DFT results

Compound	Space group	System	Theory	Remark	Highest-frequency Γ mode without LO–TO splitting [cm^-1]	expt.
tetragonal In2AlNAs2	I-4m2, No. 119	(001) in-plane biaxial strain of +1%	DFT-PBEsol	without LO-TO splitting	410	-
monoclinic Tl3SCl	C2/m, No. 12	-	r2SCAN+rVV10	without LO-TO splitting	200	-
MgHgZn2Te4	P-4m2	on the lattice of CdHgZn2Te4	hybrid DFT (HSE06)	without LO-TO splitting	278	-
tetragonal CaMgAu2	P4/mmm, No. 123	+2.4% [100]/[001] shear strain	DFT-PBEsol	without LO-TO splitting	248	-
trigonal Pb2CdSe2Te	P3m1, No. 156	-	CAM-B3LYP	without LO-TO splitting	155	-
rhombohedral Y2ZnGeO6	R3, No. 146	-	hybrid DFT (HSE06)	without LO-TO splitting	692	-
montroydite (mercuric oxide)	-	+2.25% [100]/[001] shear strain	HSE06+D3	without LO-TO splitting	620	-
HfWSe2Te2	P3m1	on the lattice of VWSe2Te2	rVV10	without LO-TO splitting	260	-
tetragonal Li2HgI4	I-42m, No. 121	external pressure of 0.5 GPa	PBEsol+D3(BJ)	without LO-TO splitting	348	-
hexagonal Sb2Te	P-3m1	+1% biaxial strain in the (0001) plane	rVV10	without LO-TO splitting	159	Sb2Te (P-3m1): highest zone-centre phonon = 162 cm⁻¹ (film, Raman at room temperature)
tetragonal MgCdPbZnSe4	I-4, No. 82	+1% [110] uniaxial strain	DFT-PBEsol	without LO-TO splitting	265	-
tetragonal VCu	P4/mmm, No. 123	keeping the VPt lattice	optB86b-vdW	without LO-TO splitting	216	-
orthorhombic germanium monoxide	Pmn21, No. 31	-	rev-vdW-DF2	without LO-TO splitting	578	-
cubic La3InS	Pm-3m, No. 221	-	PET-OMat-S (machine-learned potential)	without LO-TO splitting	346	-
ilmenite-type zinc metagermanate	R-3, No. 148	(0001) in-plane biaxial strain of -2.4%	DFT-PBEsol	without LO-TO splitting	704	-
tetragonal NbWMo2	P4/mmm, No. 123	-	DFT-PBEsol	without LO-TO splitting	274	-
hexagonal CsCdSb	P63/mmc, No. 194	-	DFT-PBEsol	without LO-TO splitting	158	-
Ga3AlAs2Sb2	P3m1	-2% biaxial strain in the (11-20) plane	optPBE-vdW	without LO-TO splitting	347	-
orthorhombic Zr2HgN	Cmcm, No. 63	keeping the Zr2ZnN lattice	DFT (r2SCAN)	without LO-TO splitting	565	-
V4GaPb	P4/mmm	-	DFT (r2SCAN)	without LO-TO splitting	341	-
cubic RhPdAs	F-43m, No. 216	-	vdW-DF3-opt1	without LO-TO splitting	220	-
monoclinic In3Ga3Sb2P4	Cm, No. 8	(001) in-plane biaxial strain of -1.6%	DFT (r2SCAN)	without LO-TO splitting	351	-
La2Ni3Ge	P-6m2	+1% biaxial strain in the (0001) plane, other dimensions held	DFT (r2SCAN)	without LO-TO splitting	225	-
ThCr2Si2-type LaNi2As2	-	(001) in-plane biaxial strain of +0.75%	hybrid DFT (HSE06)	without LO-TO splitting	231	-